Simulation summary

Crystal	Symmetry	Case	Method	Remark	Highest zone-center phonon [cm-1]	measured
M'-yttrium tantalate	#13	-	PET-OMAD-S (machine-learned potential)	without LO-TO splitting	799	highest zone-centre phonon 818 cm⁻¹ (M' (modified monoclinic), powder, Raman-active modes only, Raman spectroscopy)
lanthanum oxychloride (LaOCl)	#129	under an applied pressure of 4.5 GPa	GGA-PBEsol	without LO-TO splitting	477	-
cubic boron phosphide	-	-1.5% uniaxial deformation along [110]	GGA-PBEsol	without LO-TO splitting	826	unstrained BP (zinc blende, F-43m): highest zone-centre phonon 794 cm⁻¹ (300 K, Raman scattering)
InAl2P2As	I-4m2	-	GGA-PBEsol	without LO-TO splitting	418	-
CaC2-type barium peroxide	-	shear strain of +4.5% between the [110] and [001] directions	GGA-PBEsol	without LO-TO splitting	915	unstrained BaO2 (I4/mmm): highest zone-centre phonon 843 cm⁻¹ (powder, Raman)
HfSiC2	R3m	-2.4% biaxial strain in the (0001) plane	GGA-PBEsol	without LO-TO splitting	798	-
NaCl-type strontium oxide	-	under an applied pressure of 12 GPa	PET-OMAD-S (machine-learned potential)	without LO-TO splitting	254	SrO (Fm-3m) at ambient pressure: highest zone-centre phonon 227 cm⁻¹ (infrared dielectric response)
AlB2-type scandium diboride	#191	-	GGA-PBE	without LO-TO splitting	743	-
Ir2CS	#194	-	r²SCAN	without LO-TO splitting	384	-
moissanite-6H (silicon carbide)	-	initial space group P63mc	GGA-PBEsol	without LO-TO splitting	931	SiC (3-layer polytype, F-43m): highest zone-centre phonon 795 cm⁻¹ (Raman)
HfZrTi2N4	P4/mmm	-	PET-OMat-S (machine-learned potential)	without LO-TO splitting	588	-
CdTi2	#139	+0.8% equibiaxial strain in (001)	MACE-MPA-0 (machine-learned potential)	without LO-TO splitting	264	-
lanthanum fluorosulfide (LaSF)	#129	+3% equibiaxial strain in (001)	GGA-PBEsol	without LO-TO splitting	334	-
AlB2-type zirconium diboride	-	-1.6% equibiaxial strain in (11-20)	PET-OMat-S (machine-learned potential)	without LO-TO splitting	793	-
lithium arsenide (Li3As)	#225	-	GGA-PBEsol	without LO-TO splitting	384	-
lithium oxide (Li2O)	#225	-	PET-OMAD-S (machine-learned potential)	without LO-TO splitting	536	highest zone-centre phonon 520 cm⁻¹ (antifluorite, powder, Raman spectroscopy)
TaWC	P3m1	-	r²SCAN	without LO-TO splitting	661	-
alpha-titanium	#194	+0.8% equibiaxial strain in (0001)	GGA-PBEsol	without LO-TO splitting	198	-
MoNb	#67	-	PET-MAD-S 1.6 (machine-learned potential)	without LO-TO splitting	218	-
TiHf2N3	#139	-	GGA-PBEsol	without LO-TO splitting	633	-
BeTe	F-43m	at 6 GPa	GGA-PBEsol	without LO-TO splitting	533	BeTe (F-43m): highest zone-centre phonon 461 cm⁻¹ (film, Raman scattering)
2H-CuScO2	P63/mmc	-	PET-OMAD-S (machine-learned potential)	without LO-TO splitting	739	-
AlBN2	#156	-	GGA-PBEsol	without LO-TO splitting	1020	-
AgCuAl	F-43m	-	revPBE	without LO-TO splitting	228	-
L12 Zn3Ti	-	-	GGA-PBEsol	without LO-TO splitting	265	-
B1 scandium nitride	-	+2.25% equibiaxial strain in (001)	GGA-PBEsol	without LO-TO splitting	347	ScN (Fm-3m): highest zone-centre phonon 340.7 cm⁻¹ (film, spectroscopic ellipsometry)
lutetium nitride (LuN)	#225	-	PET-OMAD-S (machine-learned potential)	without LO-TO splitting	335	LuN (Fm-3m): highest zone-centre phonon 273 cm⁻¹ (film, far-infrared FTIR)
TiTaNb2	P4mm	-	GGA-PBEsol	without LO-TO splitting	234	-
ditantalum boride (Ta2B)	#164	-	r²SCAN	without LO-TO splitting	646	-
zinc-blende BeSe	F-43m	-	GGA-PBE	without LO-TO splitting	494	BeSe (F-43m): highest zone-centre phonon 501 cm⁻¹ (film, Raman scattering)
WSiC2	#186	-	GGA-PBEsol	without LO-TO splitting	781	-
Ti2HfCN2	I4/mmm	-	GGA-PBEsol	without LO-TO splitting	651	-